Task: estimate the PET-OMat-S (machine-learned potential) result for a neutral Mg-on-Au antisite in Mg6AuAg [P4/mmm] (32-atom cell, from the pure elements).
Answer: formation energy E_f 1.67 eV

Q: What does DFT-LDA give for the NbMo2(100) surface [Fmmm] (6.3 Å film)?
A: The calculated band gap E_g is 0.00 eV.

Task: estimate the HSE06@PBE result for a sheet of GaS [R-3m] (1 layer).
Answer: calculated band gap E_g 3.35 eV
In the lab, GaS (3-layer polytype, R-3m) shows a band gap of 2.55 eV (film, room-temperature photoluminescence).

Task: estimate the r2SCAN meta-GGA result for the ordered Hf0.5Zr0.5N(010) surface [C2/m] (7.9 Å film).
Answer: workfunction 4.00 eV

Q: What does r2SCANh give for arsenic replacing sulfur (site 2 of 3) in ordered GaSe0.25S0.75 [P3m1] (1 in 12)?
A: The calculated widest gap in the density of states around E_F is 1.302 eV and the calculated occupied-unoccupied gap is 0.000 eV.

Task: estimate the r2SCAN meta-GGA result for tin replacing indium in ordered In0.5Ga0.5Sb0.5As0.5 [R3m] (1 in 7) (remark: doubtful).
Answer: ΔE_sub 0.68 eV

Task: estimate the DFT (PBE) result for the TiSi2-type titanium digermanide(100) surface (5.1 Å film).
Answer: mean density of states in a window of roughly ±0.2 eV centred on E_F 0.503 states/eV per atom

Q: What does DFT (PBEsol) give for titanium replacing zirconium in ordered Hf0.5Zr0.5O2 [P-4m2] (1 in 4)?
A: The calculated widest gap in the density of states around E_F is 3.541 eV and the calculated occupied-unoccupied gap is 3.541 eV.

Task: estimate the PBE+D3(BJ) result for a neutral H interstitial in cubic perovskite RbZnF3 [Pm-3m] (35-atom cell, from the pure elements) (remark: doubtful: it includes the strain energy of another functional's geometry).
Answer: formation energy E_f 3.32 eV

Q: What does PBE+D3 give for Pb3SnGe2P6 [P31m] (remark: doubtful: it includes the strain energy of another functional's geometry)?
A: The formation enthalpy is 0.07 eV per atom.

Q: What does PBE+D3(BJ) give for a neutral native indium interstitial in spinel cadmium indate [Fd-3m] (28-atom cell)?
A: The calculated occupied-unoccupied gap is 0.000 eV.

Q: What does DFT (PBE) give for ordered AlAs0.5Sb0.5 [Pmn21]?
A: The bulk elastic modulus is 57 GPa.

Task: estimate the DFT-LDA result for ordered Hf0.5Ti0.5O2 [Pc].
Answer: unit cell dimension a 4.894 Å, lattice parameter b 4.909 Å, lattice constant c 5.259 Å, crystal density 7.686 g cm⁻³, average nearest-neighbor distance 1.898 Å and ∠(a, c) of the conventional cell 96.77 deg
In experiments on Hf0.5Ti0.5O2 (Pbcn), the density is 7.21 g/cm³.

Q: What does rev-vdW-DF2 give for TiSn2Se6 [R-3] (remark: doubtful: it includes the strain energy of another functional's geometry)?
A: The formation enthalpy is -0.54 eV per atom.

Q: What does MACE-MPA-0 (machine-learned potential) give for FeCoNi2 [Pmmm]?
A: The bulk elastic modulus is 202 GPa.

Task: estimate the PBE+D3(BJ) result for bromine replacing sulfur in InAlS3 [R3c] (1 in 18) (remark: doubtful: it includes the strain energy of another functional's geometry).
Answer: ΔE_sub 1.01 eV

Q: What does SevenNet-l3i5 (machine-learned potential) give for β-germanium nitride?
A: The bulk elastic modulus is 166 GPa.
Experimentally, Ge3N4 (P63/m) has a bulk modulus of 218 GPa (β).

Task: estimate the DFT (PBE) result for SnGe [P-3m1].
Answer: mean density of states in a window of roughly ±0.2 eV centred on E_F 0.231 states/eV per atom

Q: What does r2SCAN meta-GGA give for the wurtzite indium antimonide(11-20) surface [P63mc] (6.9 Å film)?
A: The electron affinity is 4.20 eV.
Experimentally, InSb (F-43m) has an electron affinity of 4.59 eV.

Task: estimate the DFT (PBE) result for neutral copper at an interstitial site in low quartz (silica) (27-atom cell, Si-rich).
Answer: formation energy E_f 4.47 eV

Task: estimate the DFT (PBEsol) result for CuAl2 [P-3m1].
Answer: unit cell dimension a 2.846 Å and lattice constant c 6.149 Å

Q: What does r2SCAN meta-GGA give for Hf2ZrNbO8 [C222] (remark: doubtful: it includes the strain energy of another functional's geometry)?
A: The formation enthalpy is -3.49 eV per atom.

Q: What does DFT-LDA give for a two-dimensional crystal of boron nitride (BN) [P-6m2] (4 layers) (remark: doubtful)?
A: The electron affinity is 1.93 eV.
As measured, BN (cubic, F-43m) has an electron affinity of -0.3 eV.

Q: What does DFT-LDA give for the (100) surface of NaAg4Br5 [C2/m] (6.0 Å film)?
A: The calculated band gap E_g is 1.21 eV.